Calculated properties

We ran HSE06 on ScPd2Mg2 [P-3m1, trigonal] and found that its lowest ω_opt(Γ) (< 0 if imaginary) is 117.7 1/cm. We ran HSE06 on IrCuZnSn [I-4m2] and found that its Debye characteristic temperature from elastic data is 312.5 K. Measurements on MgS (Fm-3m) find a highest zone-centre phonon of 240 cm⁻¹ (infrared spectroscopy). When MgS [R3m] is calculated with PBEsol (remark: without LO-TO splitting), the highest phonon wavenumber at q = 0 (without LO–TO splitting) is 408 1/cm. We ran WC on Hf3SnO8 [P-43m, cubic] and found that its theoretical lowest direct band-gap energy E_dir is 3.995 eV. We ran r2SCAN on CsAlH2 [Cmcm, orthorhombic] and found that its formation energy is -0.3 eV per atom. When InSbTe3 [P21/m] is calculated with HSE06 (remark: doubtful), the theoretical lowest direct band-gap energy E_dir is 0.972 eV. We ran PBEsol on HfB [Cmcm] (on the lattice of NbB) and found that its bulk resistivity at room temperature is 16 μΩ-cm. In the lab, unstrained SiC (15R, R3m) shows a band gap of 3.0 eV (indirect). When 15R-silicon carbide [R3m, rhombohedral] (+1.6% (11-20) biaxial strain) is calculated with vdW-DF-C09, the theoretical band gap is 1.7 eV. When K4H3F [I4/mmm, tetragonal] is calculated with r2SCAN, the lowest ω_opt(Γ) (< 0 if imaginary) is 88.10 1/cm, the average ε_∞ is 2.409, the directionally averaged long-wavelength refractive index is 1.552 and the birefringence Δn (n_e − n_o) is -0.001. When Sr2YAgF8 [I4/mmm, tetragonal] is calculated with PBEsol, the static k value is 9. When BiSbNb2O8 [I-4, tetragonal] is calculated with r²SCAN+D3(BJ)-ATM, the mean atomic volume is 13 Å3/atom. When HgHfI6 [R-3, rhombohedral] is calculated with PBEsol, the crystallographic density D_x is 6.509 g/cc, the ⟨d_NN⟩ is 2.843 Å, the lattice parameter a is 7.167 Å, the length of lattice vector c is 19.62 Å and the mean distance between the iodine site and the 2 closest atoms is 2.916 Å. When AgNi [Pm-3m, cubic] is calculated with EAM (force field) (remark: without LO-TO splitting), the highest phonon wavenumber at q = 0 (without LO–TO splitting) is 204 1/cm. When LaY3O4F4 [I4mm, tetragonal] is calculated with SCAN+rVV10, the formation energy is -4.3 eV per atom. When BaPdGaSi2 [I4mm] is calculated with PBEsol, the DOS within ~0.2 eV of E_F is 0.326 states/eV per atom, the VRH shear modulus G is 44.48 GPa, the polycrystalline Young's modulus (Hill) is 112.8 GPa, the elastic constant C11 is 143.5 GPa, the elastic constant C12 is 39.70 GPa and the elastic constant C13 is 57.78 GPa. In the lab, unstrained TiCo2Al (Fm-3m) shows a saturation moment per atom of 0.177 μB (at 4.2 or 5 K). We ran PBEsol on L21 TiCo2Al (uniaxial [110] strain of +2%) and found that its net magnetization is 0.2 μB/atom. Measurements on unstrained VO2 (monoclinic) find a band gap of 0.6 eV (semiconducting phase, approximate value). We ran r²SCAN+rVV10 on paramontroseite VO2 [Pnma] (-2.4% biaxial strain in the (010) plane) and found that its theoretical band gap is 0.0 eV. We ran PBEsol+DMFT on VTiCN [R3m, rhombohedral] (pressure: 2.5 GPa) and found that its largest screened d-shell local moment in the paramagnetic phase is 0.191 μ_B, its maximum short-time (τ = 0) d-shell moment is 1.754 μ_B and its QP mass enhancement is 1.251. When SnGeSi4 [Imm2, orthorhombic] is calculated with GFN1-xTB (tight binding), the mean atomic volume is 24 Å3/atom. We ran r2SCAN on BaAu2Sn2 [P2_1/m, monoclinic] and found that its lowest ω_opt(Γ) (< 0 if imaginary) is 25.08 1/cm. When Cu2TeBr6 [R-3, rhombohedral] (uniaxial [1-100] strain of +2.4%) is calculated with r²SCAN+D3(BJ) (remark: without LO-TO splitting), the highest phonon wavenumber at q = 0 (without LO–TO splitting) is 208 1/cm. We ran PET-OMat-S (machine-learned potential) on PdAuIn2 [P-3m1, trigonal] and found that its elastic constant C44 is 25.22 GPa and its Voigt-Reuss-Hill Poisson ratio ν_VRH is 0.415. When Mg6SeTe5 [R3, rhombohedral] is calculated with HSE06, the theoretical band gap is 3.1 eV. When AgHg2ScSe3S [Cm] is calculated with PET-OMat-S+D3(BJ) (machine-learned potential), the VRH shear modulus G is 8.34 GPa, the polycrystalline Young's modulus (Hill) is 23.64 GPa, the Voigt-Reuss-Hill Poisson ratio ν_VRH is 0.416, the aggregate compressional wave velocity V_P is 3.044 km/s, the polycrystalline transverse sound velocity is 1.153 km/s and the Debye characteristic temperature from elastic data is 129.5 K.